Simulation summary

When Ba2Pt4GeSb3 (P-4m2) is calculated with PBEsol, the D(E) averaged from about 0.4 eV below to about 0.4 eV above EF is 0.504 states/eV per atom.
When the (010) surface of NiCoTe₄ (C2/m, #12) (slab thickness = 5.7 Å) is calculated with PBEsol, the D(E) averaged from about 0.2 eV below to about 0.2 eV above EF is 0.825 states/eV per atom.
We ran r2SCAN+D4 on Sr₅N₂Se₂ (C2/m, #12) and found that its volume per atom is 26.2 A^3/atom.
When the (11-20) surface of CdZn2Se2Te (P3m1) (6.3 Å film) is calculated with HSE06, the average nearest-neighbor distance is 2.483 Å, the geometric slab thickness excluding atomic radii is 4.732 Å and the shortest interatomic distance is 2.392 Å.
When a Cu_V center in shcherbinaite (vanadia) (1-in-8 replacement) is calculated with HSE06 (remark: doubtful), the calculated maximum bandgap in the neighbourhood of the Fermi energy is 1.783 eV. In experiments on undoped V2O5 (Pmmn), the band gap is 2.3 eV.
When a sheet of At2Br (C2) (4 layers) is calculated with TASK, the CBM depth below vacuum is 4.89 eV.
When a neutral Ca vacancy in CaFeOSe (Pnma) (32-atom cell, from the pure elements) is calculated with r2SCAN, the defect formation enthalpy ΔHf is 4.38 eV.
When a Va_S⁰ center in BiKSSe (R3m, #160) (28-atom cell, chemical potentials of the pure elements) is calculated with r2SCAN, the defect formation enthalpy ΔHf is 2.51 eV.
We ran HSE06 on the (110) surface of copper(II) metavanadate (P1̄, #2) (slab thickness = 6.4 Å) and found that its calculated band gap is 3.51 eV.
When MnCo₃Fe₄ (Pmmm, #47) is calculated with MEAM (force field), the volume per atom is 11.7 A^3/atom.
We ran PBEsol on RhIrLaSb₂ (P4/nmm, #129) and found that its D(E) averaged from about 0.4 eV below to about 0.4 eV above EF is 0.635 states/eV per atom.
When the (110) surface of InPt₂Sc (P4/mmm, #123) (slab thickness = 7.3 Å) is calculated with r2SCAN+SOC, the vacuum work function is 4.33 eV.
When the (100) surface of TiCeGe (P4/nmm, #129) (slab thickness = 4.0 Å) is calculated with r2SCAN (remark: doubtful: the cell isn't fully relaxed), the magnetization M is 0.85 Bohr magnetons per atom.
When Rh₃Ru (I4/mmm, #139) is calculated with r2SCAN, the E_f is 0.03 eV per atom.
When a 2D form of ZrSn₂F₈ (C2/m, #12) (1-layer-thick film) is calculated with LDA (remark: doubtful), the electron effective mass m* is 1.98 m_0.
When a Te_I center in AgBa₂O₆I (R3̄, #148) (1-in-4 replacement) is calculated with PBEsol+D3(BJ) (remark: doubtful), the cell spin magnetic moment is 0.002 μ_B and the maximum atom-resolved spin moment is 0.000 μ_B.
When a Va_Sb⁰ center (next to 1 Au, 1 Co and 2 Sb) in AuCo₃Sb₁₂ (R3̄, #148) (32 atoms/cell) is calculated with r2SCAN+rVV10, the D(E) averaged from about 0.4 eV below to about 0.4 eV above EF is 0.351 states/eV per atom.
When the (100) surface of ferrous sulphate (Pmn2₁, #31) (slab thickness = 8.9 Å) is calculated with PBEsol+DMFT (remark: not the ground state), the long-time d-shell moment in the paramagnet (maximum over sites) is 3.888 μ_B and the instantaneous d-shell moment (maximum over sites) is 3.903 μ_B.
We ran PBEsol+D3 on a Te_I center in AlICl₆ (P2₁, #4) (1-in-6 replacement) (remark: doubtful: it includes the strain energy of another functional's geometry) and found that its substitutional energy is -0.20 eV.
We ran r2SCAN on a 2D form of cobalt(II) hexafluoroantimonate (P1̄, #2) (1-layer-thick film) and found that its ionization energy is 8.35 eV.
When the (100) surface of CoNb₈ (I4/mmm, #139) (slab thickness = 14.4 Å) is calculated with r2SCAN, the D(E) averaged from about 0.2 eV below to about 0.2 eV above EF is 0.977 states/eV per atom, the DOS spin polarization near EF is 6.96 % and the maximum atom-resolved spin moment is 1.644 μ_B.
We ran r2SCAN on the (001) surface of rubidium tetrabromoaurate(III) (P2₁/c, #14) (slab thickness = 17.5 Å) and found that its γ_surf is 0.09 J/m².
We ran MVS on a 2D form of rhenium ditelluride (P1̄, #2) (1-layer-thick film) and found that its CBM depth below vacuum is 3.88 eV.
We ran GAM on the (010) surface of SnGeSi (Imma) (8.4 Å film, hydrogen-capped) and found that its CBM depth below vacuum is 3.45 eV.
We ran HSE06 on a S_O center in zircon-type scandium orthovanadate (1-in-24 replacement) and found that its calculated maximum bandgap in the neighbourhood of the Fermi energy is 3.203 eV and its calculated energy gap between occupied and unoccupied states is 3.203 eV. When undoped ScVO4 (I41/amd) is measured, the optical gap is 3.49 eV (77 K, lowest band of the luminescence excitation spectrum).
When the (311) surface of L12 ytterbium trialuminide (slab thickness = 7.6 Å) is calculated with r2SCAN (remark: doubtful), the γ_surf is 1.39 J/m².
When Pt₇Rh₃ (C2/m, #12) is calculated with HSE06, the calculated band gap is 0.00 eV.
We ran SevenNet-0 (machine-learned potential) on NaAuC2 (P4/mmm) and found that its volume per atom is 19.1 A^3/atom.
When Sn substituting for Cu in chalcopyrite CuAlSe2 (I-42d) (1 in 10) is calculated with PET-MAD-S 1.6 (machine-learned potential), the substitutional energy is 1.88 eV.
We ran HSE06 on a (100) slab of SnAg₄Pd (slab thickness of about 9 Å, indexed in the ordered cell, Ag atoms nearest the surface replaced with Cu) and found that its D(E) averaged from about 0.2 eV below to about 0.2 eV above EF is 0.323 states/eV per atom.
We ran HSE06 on ordered Cs₀.₅Rb₀.₅Ag₃TeS (Cm, #8) and found that its volume per atom is 36.2 A^3/atom.
We ran HSE06 on GaPdZr₂ (P4/mmm, #123) (remark: doubtful: it includes the strain energy of another functional's geometry) and found that its E_f is -0.64 eV per atom.